DFT results

1. cubic BaZrO3 (Pm-3m): PBE cell volume per atom 15.1 A^3/atom; vs experiment: volume = 14.73 Å³/atom (diffraction)
2. Au (Fm-3m): EAM (force field) cell volume per atom 17.0 A^3/atom; vs experiment: volume = 16.96 Å³/atom (diffraction)
3. trigonal FeCoCu (P3m1): PBEsol cell volume per atom 10.8 A^3/atom
4. cubic Ag2CoAl (Fm-3m): EAM (force field) cell volume per atom 15.8 A^3/atom
5. TaZrP2 (P3m1), at 6 GPa: PBE cell volume per atom 20.5 A^3/atom
6. trigonal TaWCrN3 (P3m1): PBEsol cell volume per atom 9.6 A^3/atom
7. tetragonal InAl2PAs2 (I-4m2), at 0.5 GPa: r2SCAN cell volume per atom 23.6 A^3/atom
8. rhombohedral CoNiSi4 (R-3m), +1% biaxial strain in the (10-10) plane: PET-MAD-S 1.6 (machine-learned potential) cell volume per atom 12.8 A^3/atom
9. hexagonal NbPCl (P-6m2): PBE+D3(BJ) cell volume per atom 17.9 A^3/atom
10. galena (PbS) (Fm-3m): PBE cell volume per atom 27.1 A^3/atom; vs experiment: volume = 25.91 Å³/atom (150 K, diffraction)
11. cubic perovskite SrZrO3: revPBE cell volume per atom 14.7 A^3/atom; vs experiment: SrZrO3 (Pnma): volume = 13.79 Å³/atom (diffraction)
12. Nb2O5 (I4/mmm): SevenNet-0+D3(BJ) (machine-learned potential) cell volume per atom 19.5 A^3/atom; vs experiment: Nb2O5 (C2/c): volume = 11.91 Å³/atom (diffraction)
13. monoclinic Sc3BN4 (P2_1/m): r2SCAN cell volume per atom 11.5 A^3/atom
14. calcite-type FeBO3, spins alternating (0001) planes: r2SCAN cell volume per atom 8.9 A^3/atom; vs experiment: FeBO3 (R-3c): volume = 8.95 Å³/atom (diffraction)
15. Ga3Zn (Pm-3m): PBE cell volume per atom 17.9 A^3/atom
16. monoclinic Co3Ni2Si10 (C2/m), -2% uniaxial strain along [100]: GFN1-xTB (tight binding) cell volume per atom 14.0 A^3/atom